First-principles data

Calculations on intermetallic La5Cu2Ga3Al15 (I4mm, tetragonal) with r²SCAN yield a volume of 20.2 Å^3/atom.

With r²SCAN, we obtain for intermetallic TaNi6Zn (P4/mmm, tetragonal) a volume of 11.5 Å^3/atom.

Calculations on Ba2Ag3AuIn4 (P-4m2) with r²SCAN yield a volume of 26.9 Å^3/atom.

Calculations on intermetallic Sc5NbCo6 (Immm, orthorhombic) with r²SCAN yield a volume of 15.3 Å^3/atom.

With r²SCAN, we obtain for CsSr2AtO6 (R3, rhombohedral) a volume of 18.9 Å^3/atom.

Calculations on EuAgAs (europium silver arsenide) (P63/mmc, hexagonal) with r²SCAN yield a volume of 23.7 Å^3/atom. Experiment gives it a volume of 23.86 Å³/atom (diffraction).

Calculations on Ce3NS3 (Pnma, orthorhombic) with r²SCAN yield a volume of 23.2 Å^3/atom.

With r²SCAN, we obtain for intermetallic YScRuRh (F-43m, cubic) a volume of 18.0 Å^3/atom.